Within r²SCAN, SnGe4Se5 (Immm, No. 71) is found to have a ΔE_f of -0.18 eV atom⁻¹.
Within HSE06, MnPb4Se2Te3 (I4mm, No. 107) (remark: not the ground state) is found to have a max. atomic spin moment m_s of 4.664 μB.
In2Co2Ir2ZrHf (P-4m2, No. 115) was studied in SevenNet-0 (machine-learned potential), where its atomic volume equals 16.6 Å^3/atom.
Within PET-OMat-S (machine-learned potential), Ir2Co5 (C2/m, No. 12) is found to have a bulk modulus B of 85 GPa.
Within LDA, Cu2LaMgSb2 (P-3m1, No. 164) is found to have a N(E) within ~0.2 eV of E_F of 0.356 states/eV per atom.
AlMn3Nb2 (P4/mmm, No. 123) was studied in PBEsol, where its ΔE_f equals -0.16 eV atom⁻¹.
Within PBEsol, MoBi2O6 (Aea2, No. 41) is found to have a ΔE_f of -1.72 eV atom⁻¹.
Within HSE06, Na2BrI (P4/mmm, No. 123) is found to have a calculated energy band gap of 4.86 eV.
Cu2Pd3Mg (P-3m1, No. 164) ((10-10)-plane biaxial strain: +4.5%) was studied in r²SCAN, where its E(ε) − E(0) equals 34.81 meV/atom and its average of the two in-plane principal stresses (tension taken as positive) equals 8.388 GPa.
HgCaBaP2 (P1, No. 1) (ordered P1 structure with 50% unlike-atom pairs) was studied in r²SCAN, where its density ρ equals 5.330 g/cm^3, its avg. NN distance r_NN equals 2.799 Å, its unit-cell edge length a equals 8.364 Å, its unit-cell parameter b equals 8.657 Å and its lattice constant c equals 8.957 Å.
Te2SeSO8 (Cm, No. 8) (uniaxial strain ∥ [010]: +1%) was studied in HSE06, where its calculated E_g^dir equals 4.210 eV.
rock-salt indium(III) phosphide (Fm-3m, No. 225) (uniaxial strain ∥ [110]: +2.4%) was studied in GFN1-xTB (tight binding), where its atomic volume equals 20.2 Å^3/atom. In experiments on unstrained InP (F-43m), the volume is 25.27 Å³/atom (diffraction).
Zn2AgBa (R-3m, No. 166) was studied in HSE06, where its elastic stiffness c13 equals 17.32 GPa, its elastic stiffness c33 equals 51.19 GPa, its elastic stiffness c44 equals 5.87 GPa, its Poisson's ratio (Voigt–Reuss–Hill average) equals 0.342, its longitudinal acoustic velocity (polycrystalline average) equals 3.042 km/s and its speed of sound (shear waves, polycrystal) equals 1.491 km/s.
ZrHfI4Cl2 (C2, No. 5) ((001)-plane biaxial strain: -1%) was studied in HSE06+D3(BJ) (remark: doubtful), where its calculated E_g^dir equals 0.717 eV.
Within HSE12s, Al3Zr2 (Fdd2, No. 43) is found to have a N(E) within ~0.2 eV of E_F of 0.425 states/eV per atom.
Within evGW@r2SCAN, Ag2CaS2 (P-3m1, No. 164) (at 10 GPa) is found to have a calculated energy band gap of 2.27 eV.
Ni2CoTa3Si3 (P3m1, No. 156) was studied in HSE06 (remark: doubtful: it includes the strain energy of another functional's geometry), where its ΔE_f equals -0.17 eV atom⁻¹.
Within rVV10, C4H10N4O2 (P-1, No. 2) (at 1 GPa) (remark: doubtful: the cells may differ in a second way, such as a distortion that only some of them made, so their differences needn't come from the stated change) is found to have a conduction-band effective mass of 1.90 m₀.
Ca2GeAs2 (Cmc2_1, No. 36) (using the Ca2GeP2 cell parameters) was studied in r²SCAN, where its calculated E_g^dir equals 0.815 eV.
Ca2CuF8 (C2/m) (+3% biaxial strain in the (010) plane) was studied in r²SCAN (remark: doubtful), where its smallest first-neighbour distance of calcium equals 2.268 Å.
Within HSE06, Sn3As2Se3Te3 (C2/m) (on the lattice of Sn3Sb2Se3Te3) is found to have a calculated energy band gap of 0.00 eV.
silicon dioxide (SiO2) (P1, No. 1) was studied in LDA, where its calculated energy band gap equals 5.64 eV. As measured, SiO2 (quartz, P3121) has a band gap of 9.0 eV (approximate).
Within r²SCAN, Zr2S3 (C2/m, No. 12) ([100] axis strained by -2.25%, remaining dimensions unchanged) is found to have a R at 589 nm of 33.07 %, a refractive index at a wavelength of 589 nm of 1.441, an extinction coefficient k at 589 nm of 1.629, a refractive index at a wavelength of 193 nm of 2.267 and an extinction coefficient k at 193 nm of 1.722.
Within SCAN, FeRuNaP2 (I-4m2, No. 119) is found to have an atomic volume of 14.4 Å^3/atom.